MgCdSSe (space group Pmn21, #31), (100) facet, film thickness 6.2 Å; r²SCAN+rVV10; computed VBM–CBM gap 2.7 eV
FrLiHgSe2 (space group I-4m2, #119); DFT-HSE06; computed VBM–CBM gap 1.7 eV
La2Pd2Sn, (100) thin film, thickness ≈ 12 Å, indices referred to the ordered cell; DFT-HSE06; computed VBM–CBM gap 0.0 eV
IrGe (space group Pnma, #62), (100) facet, film thickness 11.1 Å; SOGGA; computed VBM–CBM gap 0.0 eV [experiment: bulk IrGe (B13, MnP type, Pnma): band gap = 0 eV (a metal, no gap)]
Tl2PtCl5Br (space group I4mm, #107), (100) facet, film thickness 13.8 Å; HISS; computed VBM–CBM gap 3.3 eV
SnGe2Se2Te (space group Cmc21, #36); N12-SX; computed VBM–CBM gap 1.1 eV
SrGeF6 (space group R-3m, #166), (11-20) facet, film thickness 3.6 Å; DFT-HSE06; computed VBM–CBM gap 8.4 eV
KHBr2 (space group P63/mmc, #194), (11-20) facet, film thickness 5.1 Å; DFT-HSE06; computed VBM–CBM gap 5.8 eV
MgCd2ZnTe4 (space group Cm); DFT-HSE06; computed VBM–CBM gap 1.9 eV
FeCo2Ni (space group R3m, #160), (11-20) facet, film thickness 4.9 Å; BLYP; computed VBM–CBM gap 0.0 eV
Pd3Au2In2Sn (space group R3m, #160), (11-20) facet, film thickness 11.1 Å; DFT-r2SCAN; computed VBM–CBM gap 0.0 eV
SrPt2Si (space group P6222, #180); DFT-HSE06; computed VBM–CBM gap 0.0 eV
PdSn2 (space group Fm-3m, #225); DFT-r2SCAN; computed VBM–CBM gap 0.0 eV [experiment: PdSn2 (phase not stated): band gap = 0 eV (a metal, no gap)]
Co4AgSe8 (space group F-43m, #216), (001) facet, film thickness 5.0 Å; DFT-HSE06; computed VBM–CBM gap 0.0 eV
Cd5ZnS4Se2 (space group Pmm2, #25); B1WC; computed VBM–CBM gap 1.7 eV
CaInClBr2 (space group Cmcm, #63), (110) facet, film thickness 12.2 Å; DFT-r2SCAN; computed VBM–CBM gap 3.3 eV
rutile MgF2; DFT-HSE06; computed VBM–CBM gap 9.4 eV [experiment: band gap = 12.4 eV (reflectance)]
Zr4HF3 (space group I-42m, #121); DFT-PBEsol; computed VBM–CBM gap 0.0 eV
GdNi4As2 (space group P42/mnm, #136), (100) facet, film thickness 7.2 Å; DFT-PBEsol; computed VBM–CBM gap 0.0 eV
MnPd4Zn3 (space group Pmmm, #47); DFT-HSE06; computed VBM–CBM gap 0.0 eV
MgZnGa (space group C2/m, #12), (001) facet, film thickness 14.8 Å; DFT-PBEsol; computed VBM–CBM gap 0.0 eV
HfRhGe (space group P-62m); DFT-HSE06; computed VBM–CBM gap 0.0 eV
Ba2CdSb2 (space group Cmc21, #36); DFT-HSE06; computed VBM–CBM gap 1.0 eV
TiCr2, (10-10) film, about 8 Å thick, with Mn for the outermost Cr; DFT-PBEsol; computed VBM–CBM gap 0.0 eV
RhPt, (10-11) thin film, film thickness ~9 Å, {533}-oriented with respect to the parent cubic axes, Ag in place of the outermost Pt; DFT (LDA); computed VBM–CBM gap 0.0 eV
Ag3Cu (space group R-3m, #166), (11-20) facet, film thickness 12.7 Å; DFT-HSE06; computed VBM–CBM gap 0.0 eV
PdNi4, (100) thin film, film thickness ~7 Å, {211}-oriented with respect to the parent cubic axes, Pt in place of the outermost Ni; DFT-PBEsol; computed VBM–CBM gap 0.0 eV
ScTiCo2 (space group P4/mmm, #123), (110) facet, film thickness 4.2 Å; DFT-r2SCAN (remark: doubtful); computed VBM–CBM gap 0.0 eV
Nb3CoRu2Si3 (space group Amm2); DFT-HSE06; computed VBM–CBM gap 0.0 eV
MgSiPAs (space group Cc, #9), (010) facet, film thickness 16.5 Å; DFT-HSE06; computed VBM–CBM gap 1.7 eV
SrPdSb (space group I41md, #109), (100) facet, film thickness 6.7 Å; DFT-HSE06; computed VBM–CBM gap 0.0 eV
Cr2SbTe6 (space group P-31m, #162), (11-20) facet, film thickness 14.0 Å; DFT-PBEsol (remark: not the ground state); computed VBM–CBM gap 0.0 eV